Within GGA-PBEsol, monoclinic AgAlW₂O₈ (P2/c, #13) is found to have a volume per atom of 11 Å³ per atom.
hexagonal Ru₄SiGe (P6̄m2, #187) was studied in MACE-MPA-0 (machine-learned potential), where its volume per atom equals 14 Å³ per atom.
rock-salt strontium telluride (Fm3̄m, #225) was studied in PET-MAD-S 1.6+D3(BJ) (machine-learned potential), where its volume per atom equals 37 Å³ per atom.
Within PET-OMat-S (machine-learned potential), trigonal SnSi₅C₆ (P3m1, #156) (+2% uniaxial strain along [0001]) is found to have a volume per atom of 12 Å³ per atom.
Within DFT-LDA, hexagonal InS (indium monosulfide) (P6̄m2, #187) (at 1.5 GPa) is found to have a volume per atom of 24 Å³ per atom. Experimentally, InS (Pnnm) at ambient pressure has a volume of 23.29 Å³/atom (diffraction).
Within PET-OMat-S (machine-learned potential), cubic Cs₂AuInBr₆ (Fm3̄m, #225) (at 1.5 GPa) is found to have a volume per atom of 33 Å³ per atom.
NaAgSn (P63/mmc) was studied in SevenNet-0 (machine-learned potential), where its volume per atom equals 22 Å³ per atom.
tetragonal Sr₃Hf₂SnO₉ (P4/mmm, #123) was studied in r²SCAN, where its volume per atom equals 14 Å³ per atom.
Within GGA-PBE, trigonal InGa₂PAs₂ (P3m1, #156) (-2.4% uniaxial strain along [1-100]) is found to have a volume per atom of 24 Å³ per atom.
Within PET-OMat-S (machine-learned potential), Heusler TiFe2Sn (Fm-3m) (-2.4% biaxial strain in the (001) plane) is found to have a volume per atom of 13 Å³ per atom. Experimentally, unstrained TiFe2Sn (Fm-3m) has a volume of 14.01 Å³/atom (diffraction).
Within DFT-LDA, Cs2PbSnI6 (Pmc21) (-0.75% biaxial strain in the (001) plane) is found to have a volume per atom of 41 Å³ per atom.
Within MEAM (force field), tetragonal MnFeNi₆ (P4/mmm, #123) (-1% biaxial strain in the (001) plane) is found to have a volume per atom of 11 Å³ per atom.
W2Mo2SeTe7 (P3m1) (-3% biaxial strain in the (0001) plane) was studied in rev-vdW-DF2, where its volume per atom equals 24 Å³ per atom.
Within DFT-LDA, cubic LiF (lithium fluoride) (Fm3̄m, #225) is found to have a volume per atom of 7 Å³ per atom. When LiF (Fm-3m) is measured, the volume is 8.17 Å³/atom (diffraction).
Within SevenNet-l3i5 (machine-learned potential), paraelectric hexagonal ScMnO₃ is found to have a volume per atom of 12 Å³ per atom.
monoclinic Hf₆C₅ (C2/m, #12) was studied in GGA-PBE, where its volume per atom equals 14 Å³ per atom.
Within GGA-PBE, monoclinic Sn₄SSeTe₂ (P2/m, #10) is found to have a volume per atom of 29 Å³ per atom.
La2NClI2 (P-4m2) was studied in GGA-PBEsol, where its volume per atom equals 28 Å³ per atom.
tetragonal InGa (I4̄m2, #119) was studied in GGA-PBE, where its volume per atom equals 24 Å³ per atom.
monoclinic TaNbO₅ (Pm, #6) (-0.75% uniaxial strain along [100]) was studied in MACE-MPA-0 (machine-learned potential) (remark: doubtful), where its volume per atom equals 14 Å³ per atom.
Within PET-MAD-S 1.6 (machine-learned potential), monoclinic Hf₂Ti₃N₅ (C2/m, #12) (+1% biaxial strain in the (001) plane) is found to have a volume per atom of 11 Å³ per atom.
Sb3NTe3 (P-62m) was studied in GGA-PBEsol, where its volume per atom equals 29 Å³ per atom.
tetragonal LuAuSSe (I4₁md, #109) was studied in GGA-PBE, where its volume per atom equals 23 Å³ per atom.
Within Stillinger-Weber (force field), trigonal Cd₄S₃Se (P3m1, #156) is found to have a volume per atom of 26 Å³ per atom.
Within GGA-PBE, tetragonal K₂ReF₄Cl₂ (P4/mmm, #123) (at 4.5 GPa) is found to have a volume per atom of 18 Å³ per atom.
Within PBE+D3(BJ), orthorhombic SnO (tin monoxide) (Cmc2₁, #36) is found to have a volume per atom of 18 Å³ per atom. Measurements on SnO (Cmc21) find a volume of 19.88 Å³/atom (diffraction).
Within SevenNet-0 (machine-learned potential), monoclinic MnBiS₂Cl (C2/m, #12) (+3% biaxial strain in the (001) plane) is found to have a volume per atom of 24 Å³ per atom. As measured, unstrained MnBiS2Cl (Pnma) has a volume of 22.68 Å³/atom (diffraction).
Within PET-OMAD-S+D3(BJ) (machine-learned potential), tetragonal Hg₅Se₂Te₃ (I4̄m2, #119) is found to have a volume per atom of 31 Å³ per atom.
Within GGA-PBE, monoclinic SnGeSi₆ (Cm, #8) (-0.8% biaxial strain in the (010) plane) is found to have a volume per atom of 22 Å³ per atom.
Within r²SCAN, trigonal In₃NAsSb (P3m1, #156) (+0.8% biaxial strain in the (0001) plane) is found to have a volume per atom of 26 Å³ per atom.
BaGa2H2 (P-3m1) was studied in r²SCAN, where its volume per atom equals 17 Å³ per atom. In experiments on it, the volume is 17.40 Å³/atom (diffraction).
Within EAM (force field), tetragonal PtAg₂ (I4/mmm, #139) is found to have a volume per atom of 16 Å³ per atom.